Cu [Fm-3m], (111) surface, 6.2 Å film by DFT (LDA) => calculated band-gap energy 0.00 eV; vs experiment: bulk Cu (Fm-3m): band gap 0 eV (a metal, no gap)